First-principles data

PET-OMat-S (machine-learned potential) predicts that ordered Mg$_{0.5}$Zn$_{0.5}$Se in R3m has a min. optical phonon freq. at Γ (imag. as negative) of 53.03 cm⁻¹, an average lattice thermal conductivity at 300 K of 11.51 W/m-K, an in-plane (⊥ c) lattice thermal conductivity at 300 K of 11.86 W/m-K, a lattice thermal conductivity κ$_{L}$ along c at 300 K of 10.82 W/m-K and an average lattice thermal conductivity of the isotopically pure crystal at 300 K of 12.14 W/m-K.

DFT-LDA predicts that K$_{2}$CdTiO$_{4}$ in I$\bar{4}$ has a m$_{e}$* of 0.68 m₀.

PET-MAD-S 1.6 (machine-learned potential) gives Hf2Ta3VC4 in C2 a B$_{0}$ of 207 GPa.

DFT-LDA predicts that Y4Sn2N in I4/mmm has a mean density of states in a window of roughly ±0.2 eV centred on E$_{F}$ of 0.830 states/eV per atom.

optB88-vdW gives SrIn$_{2}$H$_{2}$ in P$\bar{3}$m1 a mean density of states in a window of roughly ±0.2 eV centred on E$_{F}$ of 0.059 states/eV per atom.

HSE gives In$_{2}$Ga$_{2}$PAs$_{3}$ in P3m1 (pressure: 2 GPa) a min. optical phonon freq. at Γ (imag. as negative) of 40.08 cm⁻¹.

PBEsol+SOC predicts that Mn$_{2}$GaSi in Cmmm has a mean density of states in a window of roughly ±0.4 eV centred on E$_{F}$ of 0.676 states/eV per atom, a largest local magnetic moment (spin contribution) of 1.959 μB and a largest absolute orbital contribution to an atom's magnetic moment of 0.021 μB.

r²SCAN+D3(BJ) gives Y$_{2}$Br$_{4}$ICl in Cm a min. optical phonon freq. at Γ (imag. as negative) of 41.15 cm⁻¹.

GW (G₀W₀@PBE) gives Sr2RuH6 in Fm-3m a computed energy gap of 3.56 eV.

PET-OMat-S (machine-learned potential) gives rock-salt gallium(II) telluride in Fm$\bar{3}$m (uniaxial [111] strain of -2%) a cell volume per atom of 25.7 A^3/atom. Experiment gives unstrained GaTe (C2/m) a volume of 29.94 Å³/atom (diffraction).

r²SCAN-L gives copper iron selenide in P$\bar{4}$m2 (remark: not the ground state) a mean density of states in a window of roughly ±0.2 eV centred on E$_{F}$ of 0.670 states/eV per atom, a Fermi-surface average of v$_{F}$ of 2.753 10⁵ m/s, a spin polarisation near the Fermi level of -10.10 % and a largest local magnetic moment (spin contribution) of 3.212 μB.

PET-MAD-S 1.6 (machine-learned potential) gives RbK2Cu3Cl6 in C2/m a cell volume per atom of 36.6 A^3/atom.

PET-MAD-S 1.6 (machine-learned potential) predicts that ordered Mg$_{0.75}$Hg$_{0.25}$Se in P$\bar{4}$3m has a B$_{0}$ of 47 GPa.

GFN1-xTB (tight binding) predicts that Ga$_{9}$NAs$_{8}$ in P31m has a B$_{0}$ of 59 GPa.

mBEEF gives tungsten dioxide in Fm$\bar{3}$m a cell volume per atom of 9.8 A^3/atom. Experimentally, WO2 (P21/c) has a volume of 11.09 Å³/atom (diffraction).

r²SCAN+SOC gives YZrSb in P4/nmm a mean density of states in a window of roughly ±0.2 eV centred on E$_{F}$ of 0.860 states/eV per atom.